- cubic Mn2CoFe (space group F-43m, no. 216), +2% biaxial strain in the (111) plane: MEAM (force field) atomic volume 12.1 Å^3/atom
- monoclinic Sn2CuGeO4 (space group Cm, no. 8), at 2 GPa: rev-vdW-DF2 atomic volume 14.3 Å^3/atom
- zinc-blende GaSb (space group F-43m): r2SCAN atomic volume 28.8 Å^3/atom
- hexagonal BiMg (space group P-6m2, no. 187): PBEsol atomic volume 26.7 Å^3/atom
- monoclinic FeCrCl4 (space group Cm, no. 8), +1.2% biaxial strain in the (001) plane: LDA atomic volume 19.4 Å^3/atom
- tetragonal Ti2CO2 (space group I-4m2, no. 119): LDA+U atomic volume 12.0 Å^3/atom
- rhombohedral TiCrN2 (space group R-3m, no. 166): PBEsol atomic volume 8.8 Å^3/atom
- GaAlP2 (space group P-4m2): LDA atomic volume 20.1 Å^3/atom
- rhombohedral ZnCdAsI (space group R3m, no. 160): PBEsol atomic volume 30.3 Å^3/atom
- In4SbAs3 (space group P-43m): GFN1-xTB (tight binding) atomic volume 29.7 Å^3/atom
- CrAs (space group Pnma), -0.8% biaxial strain in the (100) plane: PBE atomic volume 15.7 Å^3/atom; vs experiment: unstrained CrAs (Pnma): volume 15.57 Å³/atom (diffraction)
- trigonal NbWS2Te2 (space group P3m1, no. 156): rVV10 atomic volume 23.3 Å^3/atom
- orthorhombic FeSeO4 (space group Cmcm, no. 63): MACE-MPA-0 (machine-learned potential) (remark: not the ground state; doubtful: it relaxed to a cell whose proportions differ from the given one's by over 8%) atomic volume 12.8 Å^3/atom
- orthorhombic RbK5S6 (space group Amm2, no. 38), -3% biaxial strain in the (100) plane: r2SCAN+D4 atomic volume 29.9 Å^3/atom
- orthorhombic Ni3Hf2Si4 (space group Cmce, no. 64), +1% biaxial strain in the (001) plane: MACE-MPA-0 (machine-learned potential) atomic volume 13.7 Å^3/atom
- orthorhombic Si3GeSn2 (space group Imm2, no. 44), +0.8% uniaxial strain along [001]: GFN1-xTB (tight binding) atomic volume 25.5 Å^3/atom